{"formula": "GaAl4PAs4", "sg": "R3m", "case": "Se_As (site 2 of 4), 1/16 substitution", "xc": "PBE", "a-axis lattice constant [Å]": 4.032, "lattice parameter c [Å]": 49.09, "mean dopant-site bond length (CN = 4) [Å]": 2.580, "relative variation of the volume per atom [%]": 0.246}
{"formula": "Cd3SeTe2", "sg": "C2", "xc": "r2SCAN", "electronic density of states near the Fermi level (within about 0.4 eV) [states/eV per atom]": 0.019}
{"formula": "LiAg", "sg": "R-3m", "xc": "PBE+D3(BJ)", "remark": "doubtful: it includes the strain energy of another functional's geometry", "ΔEf [eV atom⁻¹]": -0.2}
{"formula": "RuIrO4", "sg": "Cmmm", "case": "Nb substituting for Ir, 1 in 4", "xc": "LDA", "remark": "doubtful: it includes the strain energy of another functional's geometry", "substitutional energy [eV]": -5.0}
{"formula": "TiHfCN", "sg": "P4/mmm", "case": "(110) surface plane, 6.7 Å slab", "xc": "PBEsol", "electronic density of states near the Fermi level (within about 0.2 eV) [states/eV per atom]": 0.274}
{"formula": "CaNiH3", "sg": "Pm-3m", "case": "Mg_Ca, 1/8 substitution", "xc": "PBE", "remark": "doubtful", "electronic density of states near the Fermi level (within about 0.4 eV) [states/eV per atom]": 0.175}
{"formula": "ScZnAlO4", "sg": "R3m", "xc": "PBEsol", "calculated bandgap energy [eV]": 3.2}
{"formula": "VCoNiSi6", "sg": "I4mm", "case": "(100) surface plane, 7.2 Å slab", "xc": "r2SCAN", "work function [eV]": 4.7}
{"formula": "BiSbSTe2", "sg": "R3m", "xc": "LDA", "hole effective mass (harmonic mean over directions) [m_e]": 0.193}
{"formula": "AuZr2", "sg": "I4/mmm", "experimental value": "volume = 20.52 Å³/atom (diffraction)", "xc": "LDA", "V/N [Å³/atom]": 20}
{"formula": "Mo4S4SeTe3", "sg": "P3m1", "xc": "PET-OMat-S+D3(BJ) (machine-learned potential)", "ΔEf [eV atom⁻¹]": -0.6}
{"formula": "Li4SiGeO6", "sg": "Cm", "case": "(010) surface, 9.5 Å film", "xc": "rigid-ion Morse (force field)", "γ_surf [J m-2]": 0.8}
{"formula": "Ga3SbAs2", "sg": "P3m1", "case": "(11-20) surface plane, 6.3 Å slab", "xc": "HSEsol", "calculated bandgap energy [eV]": 0.8}
{"formula": "BN", "sg": "P-6m2", "case": "neutral B vacancy (site 2 of 2), 36-atom cell", "xc": "rev-vdW-DF2", "remark": "doubtful: the moment doesn't fit the electron count, so bands are partly filled on this k-mesh", "total magnetization of the cell [μB]": 0.764, "max. atomic spin moment ms [μB]": 0.157}
{"formula": "CsAuI2Cl", "sg": "I4/mmm", "xc": "MACE-MPA-0 (machine-learned potential)", "ΔEf [eV atom⁻¹]": -1.0}
{"formula": "Hf2ZrTi3N6", "sg": "P2/m", "case": "S_N (next to 1 Hf, 4 Ti and 1 Zr), S doping level: 16.7%", "xc": "PW91", "electronic density of states near the Fermi level (within about 0.4 eV) [states/eV per atom]": 0.462}
{"formula": "ilmenite-type ZnTiO3", "case": "(0001) surface plane, 13.8 Å slab", "xc": "LDA", "EA [eV]": 3.5}
{"formula": "Sb4S3Te3", "sg": "C2/m", "case": "sheet, 1 layer", "xc": "PBE+D3(BJ)", "IP [eV]": 5.2}
{"formula": "In4Ga4As7Sb", "sg": "Amm2", "xc": "PBEsol", "a-axis lattice constant [Å]": 4.200, "b-axis lattice constant [Å]": 8.387, "lattice parameter c [Å]": 23.77}
{"formula": "SbVSe4", "sg": "P2/m", "xc": "LDA", "remark": "doubtful: it includes the strain energy of another functional's geometry", "ΔEf [eV atom⁻¹]": -0.4}
{"formula": "CuZn2As2O8", "sg": "P-1", "case": "(001) surface plane, 18.8 Å slab", "xc": "r2SCAN+D3(BJ)", "max. atomic spin moment ms [μB]": 0.688}
{"formula": "Sn3S2Se4", "sg": "Cm", "case": "2D slab, 1 monolayer", "xc": "r2SCAN+rVV10", "hole effective mass (harmonic mean over directions) [m_e]": 0.426}
{"formula": "ordered Sn0.5Ge0.5", "sg": "Imm2", "xc": "r2SCAN+rVV10", "electronic density of states near the Fermi level (within about 0.4 eV) [states/eV per atom]": 0.088}
{"formula": "SnHf3O8", "sg": "Immm", "xc": "PBE", "ΔEf [eV atom⁻¹]": -3.0}